Calculated properties

cubic TiAl3(111) surface, film 9.1 angstroms in thickness
functional: hybrid DFT (HSE06)
average DOS within approximately ±0.2 eV of the Fermi level: 0.254 states/eV per atom

Fe8Al7Pt [Fd-3m], widely separated impurity pair
functional: DFT-PBEsol
remark: doubtful
shortest Pt–Pt distance: 4.962 Å

tetragonal ZnV2O4, copper-on-zinc substitution (Cu_Zn), 1 of 4 replaced
functional: DFT (r2SCAN)
remark: not the ground state
average DOS within approximately ±0.4 eV of the Fermi level: 0.503 states/eV per atom
near-EF spin polarization: 99.59 %
total spin magnetic moment of the cell: 15 Bohr magnetons
maximum local spin moment: 1.563 Bohr magnetons

Mg2PdBi [P4/mmm], silver-on-magnesium substitution (AgMg), 1 of 16 replaced
functional: HISS
average DOS within approximately ±0.4 eV of the Fermi level: 0.282 states/eV per atom

ordered In0.5Ga0.5BAs2(010) surface [P1], film 9.2 angstroms in thickness
functional: DFT (r2SCAN)
ionisation energy: 5.2 eV

Ti2Ag(101) surface [I4/mmm], film 8.4 angstroms in thickness
functional: DFT-PBEsol
surface energy per unit area: 2.1 J/m2

ScSH(11-20) surface [P-6m2], film 6.9 angstroms in thickness
functional: DFT-PBEsol
surface energy per unit area: 1.3 J/m2

BaAg2Sb2 [Cmme], Ca substituting for Ba, 1 in 6
functional: WC
remark: doubtful: it includes the strain energy of another functional's geometry
energy of substitution: 1.0 eV

CuIn5S4Se4 [P-42m], neutral selenium vacancy (VSe), 28-site supercell
functional: hybrid DFT (HSE06)
computed largest energy gap near the Fermi level: 1.385 eV
computed E_gap (HOMO-LUMO): 1.385 eV
measured: CuIn5S4Se4 (phase not stated): band gap 1.3 eV (film, spray-pyrolysed)

C54 TiGe2 [Fddd]
functional: DFT (r2SCAN)
unit-cell parameter a: 5.045 Å
b-axis length: 8.626 Å
length of lattice vector c: 8.732 Å
D_calc: 6.752 g cm⁻³
mean NN distance: 2.616 Å
shortest nearest-neighbor distance: 2.616 Å
measured: a = 8.618, b = 5.037, c = 8.796 Å (powder XRD, on the paper's own axes), density 6.69 g/cm³ (TiSi2 type, X-ray)

Ti2Nb3CN4 [P-6m2], neutral native carbon interstitial (C_i), 40-atom simulation cell, with respect to the elemental phases
functional: hybrid DFT (HSE06)
remark: doubtful: it includes the strain energy of another functional's geometry
E_f: -0.7 eV

HfZr2PdNiCuAl3 [Pm]
functional: hybrid DFT (HSE06)
formation energy from the elements: -0.7 eV per atom